Simulation summary

Crystal; Space group; Case; Method; Remark; Result; lab value
CuNb2Se6; C2/m; sheet, 1 layer; optB88-vdW; -; density of states within about 0.2 eV of the Fermi energy 0.373 states/eV per atom; -
TiSiSb; P4/nmm; (100) slab, 5.4 Å film; SOGGA; -; density of states within about 0.2 eV of the Fermi energy 0.842 states/eV per atom; -
Sc5ZrP6; C2/m; (010) slab, 5.6 Å film; DFT-r2SCAN; -; density of states within about 0.2 eV of the Fermi energy 0.460 states/eV per atom; -
Hf2AlN; R-3m; (11-20) slab, 4.7 Å film; DFT-PBEsol; -; density of states within about 0.2 eV of the Fermi energy 0.465 states/eV per atom; -
MgLaPd2Zn; I-4m2; (100) slab, 8.0 Å film; DFT-PBEsol; doubtful; density of states within about 0.2 eV of the Fermi energy 0.551 states/eV per atom; -
Y4AuCu2Zn; R-3m; (10-10) slab, 5.7 Å film; DFT-r2SCAN; -; density of states within about 0.2 eV of the Fermi energy 0.792 states/eV per atom; -
Sc2NbZn; P4/mmm; (110) slab, 8.7 Å film; HSE03; -; density of states within about 0.2 eV of the Fermi energy 0.844 states/eV per atom; -
TaTi2SiC4; P3m1; (11-20) surface, 6.5 Å film; DFT-PBEsol; -; density of states within about 0.2 eV of the Fermi energy 0.274 states/eV per atom; -
Ag2GaAl4; R-3m; (11-20) slab, 7.5 Å film; r²SCAN+D3(BJ); doubtful; density of states within about 0.2 eV of the Fermi energy 0.298 states/eV per atom; -
ordered Hf0.5Zr2.5Ru2; P4/mmm; (110) slab, 9.1 Å film; r²SCAN+SOC; -; density of states within about 0.2 eV of the Fermi energy 0.689 states/eV per atom; -
Ta3W; -; (110) film, about 9 Å thick; DFT-PBEsol; -; density of states within about 0.2 eV of the Fermi energy 0.996 states/eV per atom; -
ordered Ba0.5Sr0.5AgZn; P-3m1; (11-20) slab, 4.6 Å film; DFT-HSE06; doubtful; density of states within about 0.2 eV of the Fermi energy 0.496 states/eV per atom; -
Sc4Pt2AuAg; R-3m; -; DFT-r2SCAN; -; density of states within about 0.2 eV of the Fermi energy 0.629 states/eV per atom; -
CoPt; R3m; -; DFT-PBEsol; -; "density of states within about 0.2 eV of the Fermi energy 1.119 states/eV per atom; DOS spin polarization near EF -46.67 %; maximum atom-resolved spin moment 1.931 μ_B"; CoPt (P4/mmm): ordered moment = 1.7 μB (for Co, on a powder)
Hf2Ta3; -; (001) film, about 9 Å thick ({433} on the underlying cubic axes), with Ti for the outermost Hf; vdW-DF2; -; density of states within about 0.2 eV of the Fermi energy 1.326 states/eV per atom; -
Ca3InGa; -; (001) film, about 8 Å thick ({110} on the underlying tetragonal axes); DFT-r2SCAN; -; density of states within about 0.2 eV of the Fermi energy 0.708 states/eV per atom; -